DFT results

ZnCdN12 (P1, no. 1) by PET-MAD-S 1.6 (machine-learned potential) -> bulk modulus 17 GPa
TaPd2Al (P4/mmm, no. 123), (001) biaxial strain, ε = +1% by DFT-r2SCAN -> strain normal to the (001) plane -1.237 %
chalcopyrite CuInS2, (001) biaxial strain, ε = +1% by evGW0@r²SCAN -> theoretical band gap 0.5 eV; vs measured: unstrained CuInS2 (I-42d): band gap 1.57 eV
BaS3 (Aea2) by WC -> formation energy -1.1 eV per atom
Ta2Nb2W4B3C (Cm) by DFT-PBEsol -> formation energy -0.3 eV per atom
TaZr3Ga2 (Fmm2, no. 42) by DFT-HSE06 (remark: doubtful: it includes the strain energy of another functional's geometry) -> formation energy -0.5 eV per atom
Ag2B (Pnnm, no. 58) by DFT-PBEsol (remark: without LO-TO splitting) -> highest zone-center phonon 470 cm⁻¹
SrPbF6 (R-3, no. 148) by DD-PBE0 -> theoretical smallest direct gap 7.514 eV
Sr2PdCu (R3m, no. 160) by optB88-vdW -> formation energy -0.4 eV per atom
NbRh (P2/m, no. 10) by DFT-r2SCAN -> density of states within about 0.2 eV of the Fermi level 0.977 states/eV per atom
VPtTe4 (P-3m1) by rVV10 -> lowest optical phonon at the zone centre (negative if imaginary) 28.55 cm⁻¹
Ni3IrCo4 (C222, no. 21) by DFT (LDA) -> theoretical band gap 0.0 eV
HfZn2 (P-3m1, no. 164) by WC -> volume 16 Å³ per atom; vs measured: HfZn2 (Fd-3m): volume 16.34 Å³/atom (diffraction)
IrWO4 (I4_1md, no. 109) by r²SCAN+SOC -> theoretical band gap 0.0 eV
Ga5N2As3 (I-4m2) by DFT-r2SCAN -> density 5.728 g/cm³, mean distance to the nearest neighbour 2.224 Å, lattice constant a 3.713 Å, lattice constant c 25.30 Å, mean distance from the N site to its 4 nearest neighbours 2.070 Å
Pb2ZnSnS4 (Pmm2, no. 25) by DFT-PBEsol -> formation energy -0.5 eV per atom
K4Br3Cl (Imm2, no. 44) by DFT-r2SCAN -> density 2.070 g/cm³, mean distance to the nearest neighbour 3.181 Å, lattice constant a 5.545 Å, lattice constant b 12.96 Å, lattice constant c 9.635 Å, mean distance from Cl to its 5 nearest neighbours 3.163 Å
ScTiAl6 (P4/mmm, no. 123) by PBEsol+DMFT -> largest lasting moment of a d shell in the paramagnet 0.144 μB, largest instantaneous moment of a d shell 1.653 μB, mass enhancement of the quasiparticles 1.070
Ta2Se (P4/nmm), +3% biaxial strain in the (001) plane by rVV10 -> volume 20 Å³ per atom; vs measured: unstrained Ta2Se (P4/nmm): volume 18.67 Å³/atom (diffraction)
YHf2B6 (P6/mmm, no. 191), keeping the ScHf2B6 lattice by DFT-r2SCAN -> mean distance to the nearest neighbour 2.010 Å, mean distance from the Y site to its 12 nearest neighbours 2.533 Å
In2ScAlAs4 (R3m, no. 160), keeping the In2GaAlAs4 lattice by DFT-HSE06 -> theoretical smallest direct gap 1.785 eV
AuCuInGaTe4 (I-4, no. 82) by DFT (LDA) -> theoretical band gap 0.0 eV
BaMg2Zn2 (I4/mmm) by PET-MAD-S 1.6 (machine-learned potential) -> lowest optical phonon at the zone centre (negative if imaginary) 90.96 cm⁻¹
RuNi3Al4 (P4/mmm) by HISS -> theoretical band gap 0.0 eV